WTiO4 (space group I-4m2) by r²SCAN -> theoretical VBM–CBM gap 0.00 eV
BaAg2SnS4 (space group I222) by LDA -> theoretical VBM–CBM gap 0.28 eV [experiment: optical gap = 1.77 eV (at room temperature, by diffuse reflectance, on a polycrystalline sample)]
MgS2(11-20) surface (space group R-3m), 4.0 Å film by GGA-PBE -> theoretical VBM–CBM gap 1.68 eV
Bi2Te3 (space group R-3m) by HSE -> theoretical VBM–CBM gap 0.55 eV [experiment: band gap = 0.13 eV (rhombohedral tetradymite, earlier experiments)]
Zn2CdHg3S3Te3 (space group Cm) by r²SCAN -> theoretical VBM–CBM gap 0.00 eV
ordered In0.5Al0.5P0.5Sb0.5 (space group Pm) by HSE -> theoretical VBM–CBM gap 0.66 eV
ordered WSi1.5Ge0.5(010) surface (space group Amm2), 9.2 Å film by PW91 -> theoretical VBM–CBM gap 0.00 eV
HfSnS4 (space group C2/m), two-dimensional crystal, 1 layer by PBE+D3(BJ) -> theoretical VBM–CBM gap 0.35 eV
TaAsBr (space group R3m), two-dimensional crystal, 2 layers by PBE+D3(BJ) -> theoretical VBM–CBM gap 0.00 eV
Mg2SnS3 (space group Immm), (010) surface, 13.7 Å film by HSE -> theoretical VBM–CBM gap 1.55 eV
LaNiSnH2 (space group P63/mmc) by GGA-PBE -> theoretical VBM–CBM gap 0.00 eV
NiCu5, (010) film, about 11 Å thick by PW91 -> theoretical VBM–CBM gap 0.00 eV
ordered Zr0.8Ti0.2C(100) surface (space group C2/m), 4.7 Å film by PW91 -> theoretical VBM–CBM gap 0.00 eV
Ga2AlNP2(11-20) surface (space group P3m1), 3.6 Å film by WC -> theoretical VBM–CBM gap 2.16 eV
TaSbO5 (space group Pm) by LDA+U -> theoretical VBM–CBM gap 1.18 eV
ordered MgSn0.5Ge0.5N2 (space group Pc) by HSE06@PBE -> theoretical VBM–CBM gap 2.98 eV
Li6CdBr8 (space group Fm-3m) by HSE03 -> theoretical VBM–CBM gap 4.33 eV
NaCl(001) surface, 14.0 Å film by HSE06@PBE -> theoretical VBM–CBM gap 6.38 eV [experiment: bulk NaCl (Fm-3m): band gap = 8.8 eV (single crystal, approximate, from Wannier-Mott exciton series limit)]
Ag4WO4 (space group I4/mmm), (110) surface, 9.9 Å film by WC -> theoretical VBM–CBM gap 0.97 eV
Tl3AsSe3 (space group R3m) by HSE06@PBE -> theoretical VBM–CBM gap 1.22 eV [experiment: band gap = 1.3 eV]
CdTe by PW91 -> theoretical VBM–CBM gap 0.71 eV [experiment: band gap = 1.47 eV (direct)]
chalcopyrite CuAlS2 by LDA -> theoretical VBM–CBM gap 1.53 eV [experiment: band gap = 3.5 eV (chalcopyrite)]
IrCoGeSi(001) surface (space group P21), 4.7 Å film by r²SCAN -> theoretical VBM–CBM gap 0.00 eV
LaYTa2O8 (space group C2) by r²SCAN -> theoretical VBM–CBM gap 4.47 eV